{"formula": "ordered Hf0.75Zr0.25O2", "sg": "Amm2", "xc": "HSE06@PBE", "calculated band gap [eV]": 6.4}
{"formula": "Ba2F2ClI", "sg": "P4mm", "case": "uniaxially strained by +0.5% along [110]", "xc": "HSE06@PBE", "calculated band gap [eV]": 5.5}
{"formula": "ordered Mg0.5Zn0.5O", "sg": "P3m1", "case": "(0001) in-plane biaxial strain of +2%", "xc": "DFT (LDA)", "calculated band gap [eV]": 1.7, "expt.": "Mg0.5Zn0.5O (alloy): band gap 4.5 eV (film, metastable solid solution)"}
{"formula": "VRuSi", "sg": "F-43m", "case": "constrained to the VNiSi lattice", "xc": "PW91", "calculated band gap [eV]": 0.0}
{"formula": "ordered YGa0.5Al0.5N2", "sg": "P3m1", "xc": "HSEsol", "calculated band gap [eV]": 2.2}
{"formula": "TiMnCo", "sg": "Imma", "xc": "DFT-PBEsol", "calculated band gap [eV]": 0.0}
{"formula": "Ga2Al2SbAs3", "sg": "R3m", "xc": "DFT-HSE06", "calculated band gap [eV]": 0.5}
{"formula": "anatase-type SnO2", "xc": "DFT-HSE06", "calculated band gap [eV]": 2.9, "expt.": "SnO2 (rutile, P42/mnm): band gap 3.6 eV (single crystal)"}
{"formula": "HfSnS2Se2", "sg": "P2/m", "case": "(100) in-plane biaxial strain of +1%", "xc": "LAK", "calculated band gap [eV]": 0.0}
{"formula": "TaZr3C2Ge2", "sg": "Cmm2", "xc": "TPSS", "calculated band gap [eV]": 0.0}
{"formula": "LuBiAl2O6", "sg": "P4/mmm", "case": "P = 5 GPa", "xc": "DFT-PBE", "calculated band gap [eV]": 2.9}
{"formula": "ordered GeS0.25Se0.75", "sg": "Pm", "case": "(001) in-plane biaxial strain of -3%", "xc": "PBE0", "calculated band gap [eV]": 1.3, "expt.": "GeS0.25Se0.75 (alloy, Pnma): band gap 1.27 eV (nanostructure, diffuse reflectance)"}
{"formula": "ordered Sn0.5Si0.5Se2", "sg": "C2", "case": "(010) in-plane biaxial strain of -3%", "xc": "HSE06@PBE", "calculated band gap [eV]": 1.7}
{"formula": "Al3As2Sb", "sg": "I-4m2", "xc": "AM05", "calculated band gap [eV]": 1.1}
{"formula": "Ge2Bi2SeTe4", "sg": "Cm", "case": "(001) in-plane biaxial strain of +2%", "xc": "DFT-PBEsol", "remark": "doubtful: the k-points may have missed a band edge, or a crossing of bands", "calculated band gap [eV]": 0.2}
{"formula": "Cs2K2NCl", "sg": "Pm", "xc": "PBE+D3(BJ)", "calculated band gap [eV]": 0.0}
{"formula": "ZnSiO3", "sg": "C2/m", "case": "-0.75% uniaxial strain along [010]", "xc": "DFT-PBEsol", "calculated band gap [eV]": 2.9}
{"formula": "ordered SnS0.5Se0.5", "case": "atomically thin sheet, uniaxial strain of +2.4% parallel to the shortest primitive vector", "xc": "HSE06@PBE", "calculated band gap [eV]": 1.1}
{"formula": "KAuS", "sg": "Cmcm", "case": "uniaxially strained by -2.4% along [001]", "xc": "PBEsol0", "calculated band gap [eV]": 3.3}
{"formula": "B1 CdTe", "xc": "rev-vdW-DF2", "calculated band gap [eV]": 0.0, "expt.": "CdTe (phase not stated): band gap 1.5 eV (unstressed)"}
{"formula": "Cs2HgO2", "sg": "I4/mmm", "case": "(001) in-plane biaxial strain of +1%", "xc": "DFT-PBEsol", "calculated band gap [eV]": 2.1}
{"formula": "YNbO4", "sg": "P-4m2", "case": "at 6 GPa", "xc": "r2SCAN+rVV10", "calculated band gap [eV]": 2.1, "expt.": "YNbO4 (monoclinic fergusonite, C2/c) at ambient pressure: band gap 4.56 eV (powder, 300 K, diffuse reflectance)"}
{"formula": "Ge2CO6", "sg": "C2", "xc": "DFT-r2SCAN", "calculated band gap [eV]": 4.6}
{"formula": "FeGe2", "sg": "Fmmm", "case": "(001) in-plane biaxial strain of +2%", "xc": "DFT-PBEsol", "calculated band gap [eV]": 0.0, "expt.": "unstrained FeGe2 (I4/mcm): band gap 0 eV (metallic, no gap)"}
{"formula": "TiWO5", "sg": "Pmn2_1", "case": "(001) in-plane biaxial strain of +1%", "xc": "DFT (LDA)", "calculated band gap [eV]": 1.2}
{"formula": "ordered Ge0.25Si0.75O2", "sg": "C2/m", "case": "(100) in-plane biaxial strain of +1%", "xc": "GW (G0W0 from PBEsol)", "calculated band gap [eV]": 6.4}
{"formula": "SiGe", "sg": "R3m", "case": "-0.5% biaxial strain in the (11-20) plane", "xc": "DFT-HSE06", "calculated band gap [eV]": 1.0, "expt.": "Si0.5Ge0.5 (alloy, amorphous): optical gap 1.43 eV (film, hydrogenated a-Si,Ge:H, about 50 at.% Ge, magnetron sputtered, Tauc plot)"}
{"formula": "WRu2Al", "sg": "Fm-3m", "xc": "r2SCAN+SOC", "calculated band gap [eV]": 0.0}
{"formula": "MnZnS2", "sg": "P-3m1", "case": "constrained to the MnZnSe2 lattice", "xc": "DFT-r2SCAN", "calculated band gap [eV]": 1.1}
{"formula": "RuNi", "sg": "Cmmm", "xc": "DFT (LDA)", "calculated band gap [eV]": 0.0}
{"formula": "beta-SnF2", "xc": "DFT-PBE", "calculated band gap [eV]": 3.2}
{"formula": "In3ScAl2N6", "sg": "P31m", "case": "uniaxially strained by -0.8% along [11-20]", "xc": "HSEsol", "calculated band gap [eV]": 2.2}